First-principles data

Q: What does DFT (PBEsol) give for CaTe [P63/mmc]?
A: The calculated VBM–CBM gap is 1.5 eV.
When CaTe (Fm-3m) is measured, the optical gap is 4.1 eV.

Q: What does DFT (r2SCAN) give for InBN2 [I-42d]?
A: The calculated VBM–CBM gap is 2.1 eV.